| Compound | Space group | System | Method | Remark | Result | observed |
|---|---|---|---|---|---|---|
| chalcopyrite-type CuPN2(110) | - | 4.6 Å thick | r²SCAN | - | calculated band gap 1.62 eV | - |
| GeSi2C2Sn | Cm, No. 8 | - | r²SCAN | - | lattice constant a 11.43 Å; lattice constant b 3.481 Å; lattice constant c 5.036 Å | - |
| In3As2Sb(11-20) | P3m1, No. 156 | 4.4 Å thick | HSE03 | - | calculated band gap 1.79 eV | - |
| ScAlN2 | R-3m, No. 166 | neutral missing aluminum atom (v_{Al}), 28-atom host supercell | RPBE | doubtful | net spin moment of the cell 0.185 μB; largest spin moment on one atom 0.031 μB | - |
| antimony(III) sulfide | Pnma, No. 62 | - | PET-OMAD-S+D3(BJ) (machine-learned potential) | - | volume 21.8 Å³/atom | volume = 24.25 Å³/atom (173 K, diffraction) |
| gallium monosulfide | - | atomically thin sheet | HSE06@PBE | - | calculated band gap 3.34 eV | - |
| Sr5ZrTi4O15 | R-3m, No. 166 | neutral missing titanium atom (v_{Ti}) (site 1 of 2), 25-atom host supercell | PBE | - | mean outward shift of the defect site's first shell of neighbours 0.093 Å; largest shift of a host atom 0.203 Å | - |
| Ti5Al2C3 MAX phase | - | neutral oxygen in an interstitial position (O_{i}), 40-atom host supercell | LDA | - | largest shift of a host atom 0.125 Å | - |
| NbWTe4 | P-6m2, No. 187 | - | PBEsol | - | density of states within about 0.4 eV of the Fermi level 0.472 states/eV per atom | - |
| H4SnN2F2 | C2/m, No. 12 | atomically thin sheet, number of layers: 2 | vdW-DF-C09 | doubtful | hole mass (harmonic mean over directions) 0.892 m_e | - |
| BiI3 | - | sheet | HSE06 | - | calculated band gap 3.34 eV | - |
| Mg3ZnS4(11-20) | R-3m, No. 166 | 3.6 Å thick | PBEsol+D3 | - | electron affinity 2.81 eV | - |
| RuNiSi2 | P4/mmm | (110) surface, 4.1 Å film | PBEsol | - | density of states within about 0.2 eV of the Fermi level 0.442 states/eV per atom | - |
| Li6Sb2SeS5 | P1, No. 1 | - | PBEsol | - | volume 20.0 Å³/atom | - |
| MoB2 | P63/mmc | neutral B vacancy (site 3 of 3), 48-atom cell | rev-vdW-DF2 | - | density of states within about 0.4 eV of the Fermi level 0.297 states/eV per atom | - |
| MnCoNi2(110) | Pmmm, No. 47 | 4.1 Å thick | PBE | - | mean distance to the nearest neighbour 2.418 Å; distance between the film's outermost nuclei 2.321 Å; shortest distance between two atoms 2.379 Å | - |
| Cu3Al(100) | Pmmn, No. 59 | 4.2 Å thick | PET-OMat-S (machine-learned potential) | - | surface energy 1.33 J/m2 | - |
| Na6SbBi | P-6m2 | (11-20) surface, 8.0 Å film | LDA | - | work function 3.75 eV | - |
| FeMoSi2(001) | P2_1, No. 4 | 9.4 Å thick | PBEsol | - | work function 3.92 eV | - |
| Sc3Al2N5 | C2/m, No. 12 | - | PBE | doubtful | mean electron effective mass 0.32 m_e | - |
| HfSiSe | P4/nmm | neutral Si vacancy, 24-atom cell, from the pure elements | optB88-vdW | doubtful: it includes the strain energy of another functional's geometry | formation energy 2.06 eV | - |
| delta-hafnium mononitride(001) | - | 9.0 Å thick | BLYP | - | density of states within about 0.2 eV of the Fermi level 0.425 states/eV per atom | - |
| hR6-calcium disilicide | - | neutral native silicon interstitial (Si_{i}), 24-atom host supercell | MS2 | - | density of states within about 0.4 eV of the Fermi level 0.207 states/eV per atom | - |
| potassium lutetium sulfide | R-3m, No. 166 | - | r²SCAN | - | volume 24.7 Å³/atom | volume = 24.61 Å³/atom (301 K, diffraction) |